First-principles data

Within r²SCAN+U, monoclinic V2Tl2K2O7 [No. 12] is found to have a cell volume per atom of 17.7 Å³ per atom.
Within PBE, hexagonal Ta3ScN4 [No. 194] is found to have a cell volume per atom of 10.9 Å³ per atom.
rhombohedral Ta2CuLiO6 [No. 146] was studied in r2SCAN, where its cell volume per atom equals 10.8 Å³ per atom.
Within r²SCAN+U, trigonal MnF3 [No. 152] is found to have a cell volume per atom of 14.3 Å³ per atom. Measurements on MnF3 (C2/c) find a volume of 12.55 Å³/atom (diffraction).
Within HSE06, rhombohedral MoAl3O6 [No. 148] is found to have a cell volume per atom of 9.1 Å³ per atom.
hexagonal PtIrNi3Re3 [No. 187] was studied in r2SCAN, where its cell volume per atom equals 13.2 Å³ per atom.
tetragonal SnAg2Cs2Te4 [No. 132] was studied in PBE, where its cell volume per atom equals 40.7 Å³ per atom.
orthorhombic SnGd2Se4 [No. 43] was studied in r2SCAN, where its cell volume per atom equals 29.2 Å³ per atom.
Within r2SCAN, zavaritskite (BiOF) is found to have a cell volume per atom of 14.5 Å³ per atom. Experimentally, it has a volume of 14.66 Å³/atom (diffraction).
Within r2SCAN, tetragonal AlCa6Li [No. 139] is found to have a cell volume per atom of 35.3 Å³ per atom.
Within r2SCAN, orthorhombic AlCu2Ni2Ce [No. 65] is found to have a cell volume per atom of 14.9 Å³ per atom.
Within r²SCAN+rVV10, orthorhombic GaZn2Se2 [No. 25] is found to have a cell volume per atom of 21.8 Å³ per atom.
Within r2SCAN, tetragonal AlMg2NaS4 [No. 121] is found to have a cell volume per atom of 22.7 Å³ per atom.
Within r²SCAN+U+rVV10, orthorhombic TiMnK2Cl6 [No. 26] is found to have a cell volume per atom of 25.4 Å³ per atom.
Within PBE, orthorhombic PdRhEu2 [No. 38] is found to have a cell volume per atom of 24.0 Å³ per atom.
Within r2SCAN, orthorhombic IrHfH [No. 63] is found to have a cell volume per atom of 12.8 Å³ per atom.
Within HSEsol, monoclinic Ac7K4Cl25 [No. 6] is found to have a cell volume per atom of 28.7 Å³ per atom.
Within PBE, monoclinic PbI2 [No. 12] is found to have a cell volume per atom of 54.2 Å³ per atom. As measured, PbI2 (R-3m) has a volume of 41.84 Å³/atom (diffraction).
Within r²SCAN+rVV10, Bi4Te2O9Br2 [P4mm] is found to have a cell volume per atom of 16.6 Å³ per atom.
Within r²SCAN+rVV10, monoclinic (H3O)UO2(PO4)·3H2O [No. 4] is found to have a cell volume per atom of 9.9 Å³ per atom.
Within PBE, rhombohedral Ta3BiAg4O12 [No. 148] is found to have a cell volume per atom of 12.8 Å³ per atom.
PtSi2O6 [C2/m] was studied in r²SCAN+rVV10, where its cell volume per atom equals 12.3 Å³ per atom.
Within r2SCAN, HfIrGe [P31m] (no spin) is found to have a cell volume per atom of 16.4 Å³ per atom.
Within r2SCAN, hexagonal Al2Ba [No. 194] is found to have a cell volume per atom of 26.2 Å³ per atom.
Within r²SCAN+U, tetragonal MnK2OF4 [No. 123] is found to have a cell volume per atom of 15.7 Å³ per atom.
Within PBE, monoclinic NbSb2 [No. 12] is found to have a cell volume per atom of 23.1 Å³ per atom. In experiments on NbSb2 (C2/m), the volume is 22.35 Å³/atom (diffraction).
Within r²SCAN+rVV10, Au3SBr [R3m] is found to have a cell volume per atom of 24.9 Å³ per atom.
Within rev-vdW-DF2, rhombohedral Pt3Sr2Li [No. 166] is found to have a cell volume per atom of 19.8 Å³ per atom.
Within r2SCAN, monoclinic V2LiO4 [No. 10] is found to have a cell volume per atom of 9.0 Å³ per atom. As measured, V2LiO4 (Fd-3m) has a volume of 10.00 Å³/atom (295 K, diffraction).
Within PBE, Mg2Ni3Si [R-3m] is found to have a cell volume per atom of 13.3 Å³ per atom.
rhombohedral PbS [No. 160] was studied in r2SCAN, where its cell volume per atom equals 57.9 Å³ per atom. Experiment gives PbS (Fm-3m) a volume of 25.98 Å³/atom (200 K, diffraction).
rhombohedral Ti2CrLiO6 [No. 146] was studied in r2SCAN, where its cell volume per atom equals 9.9 Å³ per atom.